Simulation summary

With CAM-B3LYP, we obtain for MgTl2SiSe4 in I-42m ((001) plane strained biaxially by +2%) a calculated smallest direct gap of 3.627 eV.

With B3LYP, we obtain for ilmenite-type zinc metatitanate in R-3 (uniaxially strained by +1.5% along [0001]) a calculated smallest direct gap of 5.027 eV. In the lab, unstrained ZnTiO3 (R-3) shows a band gap of 3.1 eV.

Calculations on Ag3SeO4F in P-43m with HISS yield a calculated smallest direct gap of 4.087 eV, a hole mass (harmonic mean over directions) of 1.482 m_e, a shear modulus (Hill average) of 6.27 GPa, a Young's modulus (Hill average) of 18.20 GPa, an elastic constant C11 of 66.40 GPa and an elastic constant C12 of 59.05 GPa.

With vdW-DF-C09, we obtain for Ca3SeC3 in Cmmm (uniaxially strained by +1.5% along [010]) a calculated smallest direct gap of 0.474 eV.

Calculations on Cs2HgFBr3 in Immm with HSE yield a calculated smallest direct gap of 3.287 eV.

With HSE, we obtain for MgIn2HfO6 (magnesium indium hafnium oxide) in R3 (uniaxially strained by -4.5% along [11-20]) a calculated smallest direct gap of 4.234 eV, an energy relative to the unstrained cell of 15.55 meV/atom and a uniaxial stress, positive in tension of -8.712 GPa.

With DD-PBE0, we obtain for RbSc2Cl7 (rubidium scandium chloride) in Cmmm (ε_biax = +3% in the (001) plane, all other strains zero) a calculated smallest direct gap of 5.059 eV.

With B1WC, we obtain for N (nitrogen) in Immm a calculated smallest direct gap of 9.399 eV. In the lab, N2 (Pa-3) shows an optical gap of 8.5 eV (film, 6 K, VUV absorption).

Calculations on Cs2SiS3 in C2/m with HSE yield a calculated smallest direct gap of 4.074 eV.

With GW (G0W0 from HSE06), we obtain for AuBiS2 (gold bismuth sulfide) in R-3m ((0001) plane strained biaxially by +1.5%) a calculated smallest direct gap of 2.228 eV.

With HSE, we obtain for Al4GaP4As in Imm2 a calculated smallest direct gap of 2.298 eV.

With HSE, we obtain for cassiterite (stannic oxide) (ε_biax = -3.6% in the (100) plane, all other strains zero) a calculated smallest direct gap of 3.965 eV, an energy relative to the unstrained cell of 52.46 meV/atom and a mean in-plane stress, positive in tension of -20.05 GPa. Experiment gives SnO2 (P42/mnm) a band gap of 3.7 eV (n-type).